DFT results

Within evGW0@PBEsol, C14H4Se12 in P-1 (on the lattice of C14H4S12) is found to have a theoretical smallest direct gap of 1.764 eV.
TiPt2S2Se4 in Cm, no. 8 was studied in M06-SX, where its theoretical smallest direct gap equals 1.428 eV.
CaGeBr6 in Fm-3m, no. 225 (at the lattice parameters of SrGeBr6) was studied in evGW0@r2SCAN, where its theoretical smallest direct gap equals 2.320 eV.
Within GW (G0W0 from r2SCAN), B-Ta2O5 (+0.75% uniaxial deformation along [100]) is found to have a theoretical smallest direct gap of 4.854 eV. In the lab, unstrained Ta2O5 (Amm2) shows a band gap of 4.0 eV (powder, diffuse reflectance).
Ca3Mg6BiSb2As3 in P31m, no. 157 was studied in r²SCAN, where its theoretical smallest direct gap equals 1.453 eV.
AsSe in P21/c (at 2 GPa) was studied in HSE06+D3(BJ), where its theoretical smallest direct gap equals 1.851 eV.
B4SbAsP2 in Pm, no. 6 (+3% [010]/[001] shear strain) was studied in GFN1-xTB (tight binding), where its theoretical smallest direct gap equals 1.627 eV.
Cu4Al2InBS8 in C2, no. 5 ((001) plane strained biaxially by +1%, remaining dimensions unchanged) was studied in HSE, where its theoretical smallest direct gap equals 2.595 eV.
Te4As3PSe2 in Cm, no. 8 was studied in r2SCAN+D3(BJ), where its theoretical smallest direct gap equals 0.437 eV.
Nb3TeI7 in P3m1, no. 156 (+1.6% [11-20] uniaxial strain, lateral dimensions fixed) was studied in HSE06+D3(BJ), where its theoretical smallest direct gap equals 1.200 eV.
Within r²SCAN, LiSrHfNbO6 in F-43m, no. 216 is found to have a theoretical smallest direct gap of 3.004 eV.
In3AsS3 in Cm was studied in r²SCAN, where its theoretical smallest direct gap equals 0.807 eV.